Computed values

NiCoMn (P3m1) | GGA-PBEsol (remark: doubtful) | theoretical bandgap: 0.00 eV
PtIr (Cmmm) | GGA-PBEsol | formation enthalpy: 0.23 eV/atom
Fe7CuC2 (P4/mmm) | AM05 | magnetic moment per atom: 1.35 μB/atom
PdCo2Ti (P4mm) | GGA-PBE | V/N: 13.3 Å^3/atom
Hf4ZrCN4 (R3m), +1% biaxial strain in the (0001) plane | GGA-PBE | density of states within about 0.2 eV of the Fermi energy: 0.312 states/eV per atom | strain energy Es: 3.383 meV per atom | average in-plane stress (tensile positive): 4.683 GPa
TaCrS4 (Cmmm) | GGA-PBEsol | V/N: 18.4 Å^3/atom
β-gallium(II) sulfide | r²SCAN | theoretical minimum direct band gap: 2.063 eV [observed: smallest direct gap = 2.79 eV (powder, diffuse reflectance)]
Pt3IrSi4 (Pm) | LDA | V/N: 14.5 Å^3/atom
RhMn4Li7O12 (C2) | rSCAN | largest on-site spin moment: 3.647 μ_B
h-boron nitride, +2.4% biaxial strain in the (0001) plane | r²SCANh | theoretical minimum direct band gap: 4.690 eV [observed: BN (hexagonal (h-BN), P63/mmc): smallest direct gap = 6.4 eV (film, 300 K, photocurrent spectroscopy)]
Mo2HfCN2 (P3m1) | GGA-PBEsol | formation enthalpy: -0.68 eV/atom
Pb3P2As4Cl4 (P3m1) | LDA (remark: doubtful: it includes the strain energy of another functional's geometry) | formation enthalpy: -0.15 eV/atom
YLuO3 (P3m1) | GGA-PBE | V/N: 13.4 Å^3/atom
D023 hafnium trialuminide (I4/mmm) | PET-OMat-S (machine-learned potential) | bulk modulus K: 104 GPa
GeSi2O6 (C2), +2% uniaxial strain along [100] | HSE06@PBE | theoretical minimum direct band gap: 6.614 eV
Y166 (P6/mmm), +2.4% uniaxial strain along [0001], other dimensions held | GGA-PBE | mean nearest-neighbor separation: 2.787 Å | shortest bond length from Mn to its first coordination sphere: 2.726 Å | longest center-to-vertex distance in the Mn coordination polyhedron: 2.832 Å